WGe (P213), on the lattice of RuGe by PBE → mean distance to the nearest neighbour 2.468 Å, mean distance from the W site to its 13 nearest neighbours 2.799 Å
BiO$_{6}$Sn$_{2}$Ta (No. 25) by HSE06@PBE → calculated band gap 2.47 eV
Fe$_{3}$Ni$_{2}$ (No. 12), uniaxially strained by -1.5% along [001] by PBE → density of states within about 0.2 eV of the Fermi level 0.988 states/eV per atom, spin polarisation near the Fermi level -57.67 %, largest spin moment on one atom 2.501 μB [experiment: unstrained Fe0.6Ni0.4 (alloy, Fm-3m): ordered moment = 2.44 μB (polycrystal, for Fe, 298 K, disordered, neutron scattering)]
I$_{2}$LiN$_{2}$Sc (No. 14) by PET-MAD-S 1.6 (machine-learned potential) → energy of formation -0.94 eV per atom
BrIKLi (No. 160), pressure: 1.5 GPa by PBE → volume 29.8 Å³ per atom
In4AlP5 (Cm) by PET-MAD-S 1.6 (machine-learned potential) → bulk modulus 67 GPa
Ca2ZnO2Cl2 (I4/mmm), at 15 GPa by r2SCAN → hole mass (harmonic mean over directions) 0.688 m_e
BN (Fmm2), -1.2% uniaxial strain along [100] by r²SCAN+rVV10 → mean electron mass 0.45 electron masses
C$_{7}$Mo$_{6}$W (No. 187), +1.6% biaxial strain parallel to (11-20), zero out-of-plane strain by MACE-MPA-0 (machine-learned potential) → energy relative to the unstrained cell 15.08 meV/atom, mean in-plane stress, positive in tension 14.30 GPa
LaCrGe3 (P63/mmc), no spin by PBEsol → calculated band gap 0.00 eV [experiment: LaCrGe3 (hexagonal, P63/mmc): band gap = 0 eV (metallic, no gap)]
zinc-blende GeSi by LDA (VWN) → calculated band gap 0.52 eV [experiment: Si0.5Ge0.5 (alloy, amorphous): optical gap = 1.45 eV (film, hydrogenated a-Si,Ge:H, about 50 at.% Ge, glow discharge, Tauc plot)]
chalcopyrite copper indium diselenide (No. 122), uniaxially strained by -3% along [001] by revPBE+D3 (remark: without LO-TO splitting) → top optical phonon 225 cm⁻¹ [experiment: unstrained CuInSe2 (I-42d): highest zone-centre phonon = 212 cm⁻¹ (unpolarised far-infrared reflectivity)]
B1 indium nitride by PBE → bulk modulus 154 GPa [experiment: bulk modulus = 170 GPa]
N$_{8}$Sn$_{3}$Zr$_{3}$ (No. 44) by PBE → bulk modulus 176 GPa
Ba$_{2}$O$_{6}$TiZr (No. 123), uniaxially strained by -1.2% along [100] by rigid-ion Morse (force field) → volume 13.7 Å³ per atom
AsBiIP (No. 156), pressure: 2 GPa by PBEsol → density of states within about 0.4 eV of the Fermi level 0.360 states/eV per atom
InSb (F-43m), on the lattice of GaSb by PBE → Poisson's ratio (Hill average) 0.404, longitudinal speed of sound in a polycrystal 4.107 km/s, transverse speed of sound in a polycrystal 1.647 km/s, elastic Debye temperature 178.7 K [experiment: unstrained InSb (sphalerite, F-43m): Poisson's ratio = 0.27; unstrained InSb (zincblende, F-43m): Debye temperature = 200 K (from elastic constants)]
CNNbTa (No. 6), (001) biaxial strain, ε = -1% by PW91 → density of states within about 0.2 eV of the Fermi level 0.544 states/eV per atom, energy relative to the unstrained cell 5.011 meV/atom, mean in-plane stress, positive in tension -7.270 GPa
hexagonal gadolinium oxide (No. 164), uniaxially strained by -1% along [11-20] by PBE → largest spin moment on one atom 6.880 μB
Hg4SeTe2S (Aem2), -0.75% biaxial strain in the (001) plane by SevenNet-0 (machine-learned potential) → energy relative to the unstrained cell 0.250 meV/atom, mean in-plane stress, positive in tension -0.165 GPa
calcium titanate (CaTiO$_{3}$) (No. 99) by RPBE+U (remark: doubtful: it relaxed to a cell whose proportions differ from the given one's by over 8%) → lowest optical phonon at the zone centre (negative if imaginary) 121.4 cm⁻¹, mean electronic relative permittivity 4.254, long-wavelength refractive index (mean over directions) 2.062, birefringence (extraordinary less ordinary index) -0.093 [experiment: CaTiO3 (Pnma): electronic permittivity = 6 (300 K); CaTiO3 (perovskite, Pnma): refractive index = 2.34 (mean index); CaTiO3 (perovskite, orthorhombic, Pnma): size of the birefringence = 0.002 (single crystal, at 589 nm)]
SeSnTe (No. 156), pressure: 2 GPa by r2SCAN → density of states at the Fermi level 0.441 states/eV per atom, mean Fermi velocity 6.650 10⁵ m/s
GeHf$_{2}$O$_{8}$Sn (No. 35) by SevenNet-0+D3(BJ) (machine-learned potential) → lowest optical phonon at the zone centre (negative if imaginary) 100.0 cm⁻¹
Al$_{2}$CoRu (No. 225) by r2SCAN → lowest optical phonon at the zone centre (negative if imaginary) 235.5 cm⁻¹